First-principles data

Calculations on rock-salt LaS (Fm-3m) with PBEsol yield a theoretical density of 5.809 g/cm3, an average distance from each atom to its closest neighbor of 2.902 Å, a unit-cell edge length a of 5.804 Å and a mean S-site bond distance (CN = 6) of 2.902 Å. Experiment gives it a density of 5.61 g/cm³ (x-ray) and a = 5.854 Å.

With PBEsol, we obtain for ordered Cd0.2Zn0.8S (R3m, No. 160) a theoretical density of 4.376 g/cm3, an average distance from each atom to its closest neighbor of 2.334 Å, a unit-cell edge length a of 3.845 Å, a lattice constant c of 47.52 Å and a mean S-site bond distance (CN = 4) of 2.364 Å.

With PBE, we obtain for TiO2 (Fd-3m, No. 227) (uniaxially strained by -2.4% along [001]) a theoretical density of 1.794 g/cm3, an average distance from each atom to its closest neighbor of 1.818 Å, a shortest bond length from O to its first coordination sphere of 1.818 Å, a maximum distance from O to its first-shell neighbors of 1.818 Å and a strain averaged over the two transverse directions of 1.040 %. In the lab, unstrained TiO2 (rutile, P42/mnm) shows a density of 4.2 g/cm³.

With PBE, we obtain for Mg2HgZnO4 (P4mm) a theoretical density of 6.667 g/cm3, an average distance from each atom to its closest neighbor of 2.077 Å, a unit-cell edge length a of 3.011 Å, a lattice constant c of 10.40 Å and a mean Hg-site bond distance (CN = 6) of 2.460 Å.